(001)-oriented rock-salt ZrN surface, 20.4 Å film by DFT-PBEsol -> surface energy per unit area 1.57 J/m2
(010)-oriented MnP-type PdSi surface, 6.9 Å film by DFT-PBEsol -> E_vac − EF 4.71 eV
(100)-oriented CeFeSi surface [No. 129], 8.0 Å film by DFT-PBEsol -> surface energy per unit area 1.58 J/m2
ScNi2 [Fd-3m], Lu substituting for Sc, 1 in 8 by DFT-PBE -> DOS within ~0.4 eV of EF 0.822 states/eV per atom
(100)-oriented ordered Hf0.5Ti0.5GeSi surface [No. 5], 4.4 Å film by DFT-PBE -> E_vac − EF 4.24 eV
Ta5Sb2As2 [No. 12] by DFT (LDA) (remark: doubtful: it includes the strain energy of another functional's geometry) -> formation energy per atom -0.40 eV per atom
Mo2CuAl5 [No. 123], Hg at the Al position (next to 6 Al, 2 Cu and 4 Mo), 10% Hg by DFT-PBEsol (remark: doubtful) -> DOS within ~0.4 eV of EF 0.298 states/eV per atom
Zn2SSe [P3m1], (11-20) surface, 5.8 Å film by PET-OMat-S+D3(BJ) (machine-learned potential) -> surface energy per unit area 0.56 J/m2
CdSn5O6 [No. 6] by SevenNet-0 (machine-learned potential) (remark: doubtful: it includes the strain energy of another functional's geometry) -> formation energy per atom -1.24 eV per atom
(11-20)-oriented Al3P2As surface [No. 156], 9.8 Å film by PBE+D3 (remark: doubtful: it includes the strain energy of another functional's geometry) -> surface energy per unit area 1.06 J/m2
(100)-oriented AlSb surface [No. 119], 10.9 Å film by DFT-PBEsol -> average nearest-neighbor distance 2.820 Å, distance between the top and bottom atomic planes of the slab 8.791 Å, minimum nearest-neighbour distance 2.805 Å
Ti2Si3C5 [P3m1], Nb substituting for Ti (site 1 of 2), 16.7% Nb by DFT-PBE (remark: doubtful) -> total spin moment ms of the cell 0.996 Bohr magnetons, maximum atom-resolved spin moment 0.120 Bohr magnetons
brookite TiO2 [Pbca], (010) surface, 4.6 Å film by DFT-PBEsol -> valence band maximum below the vacuum level 7.97 eV; vs lab value: TiO2 (phase not stated): ionisation energy = 7.3 eV
(11-20)-oriented NiAs-type CrSb surface, 8.0 Å film by DFT-PBE -> DOS within ~0.2 eV of EF 0.558 states/eV per atom, spin polarization ratio near the Fermi energy 60.02 %, maximum atom-resolved spin moment 3.081 Bohr magnetons
PbCl2-type ThS2 [No. 62] by DFT-PBEsol -> theoretical band-gap energy 0.74 eV
3R-MoS2 [R3m], sheet, 2 layers by HSE06@PBE (remark: doubtful) -> valence band maximum below the vacuum level 5.61 eV; vs lab value: MoS2 (2H monolayer, P63/mmc): ionisation energy = 6.02 eV (monolayer, UPS)
half-Heusler MnAuSb by DFT-PBEsol (remark: not the ground state) -> a 6.340 Å; vs lab value: a = 6.377 Å (C1_b half-Heusler, 298 K)
Pb3SnS4 [No. 65] by DFT-PBE -> cell volume per atom 26.7 Å³ per atom
AgCu2 [No. 164] by PET-OMat-S (machine-learned potential) -> cell volume per atom 14.0 Å³ per atom
ordered Sn0.5Ge0.5 [No. 53] by DFT (LDA) -> theoretical band-gap energy 0.00 eV
(001)-oriented rock-salt TaC surface [No. 225], 8.9 Å film by DFT-PBEsol -> DOS within ~0.2 eV of EF 0.301 states/eV per atom
Hf2TiC3 [No. 164], Mn at the Ti position, 1 in 4 by DFT-PBEsol -> DOS within ~0.4 eV of EF 0.176 states/eV per atom, spin polarization ratio near the Fermi energy -3.52 %, total spin moment ms of the cell 2.597 Bohr magnetons, maximum atom-resolved spin moment 2.362 Bohr magnetons
Ba2OS [No. 156] by DFT-PBE -> theoretical band-gap energy 2.32 eV
NbWS4, ultrathin sheet by DFT-PBEsol -> E_vac − EF 5.96 eV